r2SCAN+rVV10 predicts that Cs₂FeTe₂ in Ibam, #72 has an average volume per atom of 41.3 Å³/atom.
r2SCAN meta-GGA gives barium fluorotitanate in Fm3̄m, #225 an average volume per atom of 22.3 Å³/atom.
r2SCAN meta-GGA predicts that VPd4Cu3 in P4/mmm has an average volume per atom of 13.4 Å³/atom.
r2SCAN meta-GGA gives Li₂Mg₂(SO₄)₃ in Pbcn, #60 an average volume per atom of 11.9 Å³/atom. Measurements on it find a volume of 11.87 Å³/atom (diffraction).